DFT results

Q: What does PBEsol give for Nb₂TiCrN₄ [Imma]?
A: The cell volume per atom is 9.7 Å³/atom.

Task: estimate the MACE-MPA-0 (machine-learned potential) result for MgNbCo4Ga2 [P4/mmm].
Answer: cell volume per atom 12.9 Å³/atom

Q: What does GFN1-xTB (tight binding) give for GaAl2PAs2 [Imm2] (-3% biaxial strain in the (100) plane)?
A: The cell volume per atom is 21.3 Å³/atom.

Q: What does vdW-DF2 give for Ta₂NiSi₃ [Fmmm]?
A: The cell volume per atom is 15.3 Å³/atom.

Task: estimate the r2SCAN+rVV10 result for Ge₂TeSe₆ [C2/m] ((010)-plane biaxial strain: +0.8%).
Answer: cell volume per atom 24.9 Å³/atom

Q: What does HSE06 give for La₄Zn₄Al₃In [Pm] (-1.5% [100] uniaxial strain)?
A: The cell volume per atom is 23.8 Å³/atom.

Q: What does PET-OMat-S (machine-learned potential) give for Rb₃TaSeTe₃ [Cm] (ordered Cm structure with 53% unlike-atom pairs)?
A: The cell volume per atom is 43.8 Å³/atom.

Q: What does PBEsol give for MoAu₅ [P2/m] ((001)-plane biaxial strain: -0.8%)?
A: The cell volume per atom is 16.8 Å³/atom.

Q: What does PBEsol give for WIrCoCu [F-43m]?
A: The cell volume per atom is 13.0 Å³/atom.

Task: estimate the HSE06 result for MoRu [Pm-3m].
Answer: cell volume per atom 14.8 Å³/atom

Q: What does r2SCAN+SOC give for BaTaP₂ [R3̄m]?
A: The cell volume per atom is 22.4 Å³/atom.

Q: What does r²SCAN give for La₃In₃Si [Imm2]?
A: The cell volume per atom is 29.9 Å³/atom.

Q: What does EAM (force field) give for CuAl [Cmcm] (remark: doubtful: it relaxed to a cell whose proportions differ from the given one's by over 8%)?
A: The cell volume per atom is 12.7 Å³/atom.
Experiment gives CuAl (C2/m) a volume of 14.03 Å³/atom (diffraction).

Task: estimate the SOGGA result for SrGeH₆ [R3̄m].
Answer: cell volume per atom 9.8 Å³/atom

Task: estimate the SevenNet-0 (machine-learned potential) result for Lu₂TaNbO₈ [P2] (remark: doubtful: it relaxed to a cell whose proportions differ from the given one's by over 8%).
Answer: cell volume per atom 12.6 Å³/atom

Q: What does PBEsol give for In₆PSb₅ [Pmmm]?
A: The cell volume per atom is 25.0 Å³/atom.

Q: What does HSE12s give for gadolinium dicarbide (GdC₂) [C2/c]?
A: The cell volume per atom is 14.7 Å³/atom.

Q: What does HSE06+D3 give for C₅H₅NO [P4₁2₁2]?
A: The cell volume per atom is 9.3 Å³/atom.
As measured, C5H5NO (P41212) has a volume of 9.10 Å³/atom (295 K, diffraction).

Q: What does r²SCAN give for Mn₄CuAl₅ [P4/mmm]?
A: The cell volume per atom is 13.3 Å³/atom.

Q: What does HSE06 give for Na2Al2As3 [P21/c] (+1.2% biaxial strain in the (010) plane)?
A: The cell volume per atom is 23.2 Å³/atom.
Measurements on unstrained Na2Al2As3 (P21/c) find a volume of 22.70 Å³/atom (diffraction).

Task: estimate the PBEsol result for Ga₂AlB₂As₅ [Cm].
Answer: cell volume per atom 18.8 Å³/atom

Q: What does MACE-MPA-0 (machine-learned potential) give for lanthanum disilicate (La₂Si₂O₇) [C2/m]?
A: The cell volume per atom is 15.0 Å³/atom.
As measured, La2Si2O7 (P-1) has a volume of 13.17 Å³/atom (diffraction).

Task: estimate the PBEsol result for AuLi₂ [Immm] (remark: doubtful).
Answer: cell volume per atom 14.8 Å³/atom

Q: What does MACE-MPA-0 (machine-learned potential) give for YTaN₂O [Ima2]?
A: The cell volume per atom is 12.7 Å³/atom.

Q: What does LDA give for PtIrCu₂Al₂ [Fmm2]?
A: The cell volume per atom is 13.8 Å³/atom.

Q: What does SevenNet-0 (machine-learned potential) give for NaLi₅Se₆ [R32]?
A: The cell volume per atom is 20.6 Å³/atom.

Task: estimate the r²SCAN result for YSc2Al2N5 [R3m] (-1% biaxial strain in the (0001) plane).
Answer: cell volume per atom 10.6 Å³/atom

Task: estimate the PET-OMat-S (machine-learned potential) result for ZrTiVN₃ [P3m1].
Answer: cell volume per atom 10.2 Å³/atom

Q: What does HSE06 give for Li₄SiGeS₆ [Cm] ((001)-plane biaxial strain: -1.5%)?
A: The cell volume per atom is 19.2 Å³/atom.

Q: What does PBEsol give for Ag2HgSiSe3Te [Cm]?
A: The cell volume per atom is 26.4 Å³/atom.

Task: estimate the SevenNet-l3i5 (machine-learned potential) result for VCoGe2 [P4/nmm] (+0.5% biaxial strain in the (001) plane).
Answer: cell volume per atom 14.2 Å³/atom

Q: What does HSE06 give for NiAg₂Mn₂O₆ [R3] (pressure: 2 GPa)?
A: The cell volume per atom is 11.3 Å³/atom.